Calculated properties

compound  space group  functional  remark  volume [Å³ per atom]  measured
ordered Be2Hf0.5Zr0.5  C2/m  HSE  -  13.3  -
Sc2Pd2Pt2Zn3  Cm  GGA-PBEsol  -  15.2  -
ZrS2Br2  C2/m  HSE06+D3  -  27.2  -
Ta3W3Al2  R32  PET-OMAD-S (machine-learned potential)  -  16.1  -
MgHg2STeSe  Cm  MACE-MPA-0 (machine-learned potential)  -  30.3  -
BaAuO2  R-3m  SevenNet-0 (machine-learned potential)  doubtful: it relaxed to a cell whose proportions differ from the given one's by over 8%  24.5  -
SrEu3Mg4Bi8  Amm2  HSE  -  31.4  -
CaRuBN  P4/nmm  r²SCAN  -  12.9  -
Be2SnGeP4  I-4  r²SCAN  -  18.7  -
Ni4CuAl3  P4/mmm  GGA-PBEsol  -  11.5  -
NiAgCu3  R3m  PET-OMat-S (machine-learned potential)  -  12.8  -
ordered K2PdTe0.5Se1.5  Cm  r²SCAN  -  29.4  -
Ba2SrWO6  C2/m  PET-OMAD-S (machine-learned potential)  -  15.6  -
La3GdCd12  P-6m2  GGA-PBEsol  -  24.4  -
Ti3Ru3Ni2Al2  Amm2  r²SCAN+rVV10  -  13.4  -
K4Ba4Hg4BiSb3  P-43m  SevenNet-l3i5 (machine-learned potential)  -  38.4  -
IrRh2In3  Cmmm  GGA-PBEsol  -  16.3  -
HfMnCu4Ga2  P4/mmm  GGA-PBEsol  -  13.5  -
ordered Li0.5Na0.5PbCl3  R3  r²SCAN  -  26.4  -
Cs4RhO4  C2/m  vdW-DF-cx  -  23.3  -
ZrRh5Al4  P4/mmm  r²SCAN  -  14.1  -
lanthanum lutetium oxide  Pnma  MACE-MPA-0 (machine-learned potential)  -  14.6  -
VPt3  Pm-3m  GGA-PBEsol  -  14.5  volume = 14.49 Å³/atom (diffraction)
SrCuGe  I4_1md  r²SCAN+D3(BJ)  -  22.4  -
Sc4Se3S3  C2/m  MACE-MPA-0+D3(BJ) (machine-learned potential)  -  21.7  -
Ag6NiRh2Au3  Cmmm  GGA-PBEsol  -  15.7  -
TeP2O6ClF  P3  rev-vdW-DF2  -  16.3  -
ordered Cu2Sn0.5Si0.5Te3  Cm  r²SCAN  -  27.4  -
Ta6IrRh  Pm-3  r²SCAN  -  17.0  -
Hf3Ti3GeSi2  P-62m  GGA-PBEsol  -  16.9  -
Zn2InAl2  I4/mmm  PET-OMat-S (machine-learned potential)  -  19.2  -
ordered AlP0.25As0.5Sb0.25  I-4  PET-OMat-S (machine-learned potential)  -  24.3  -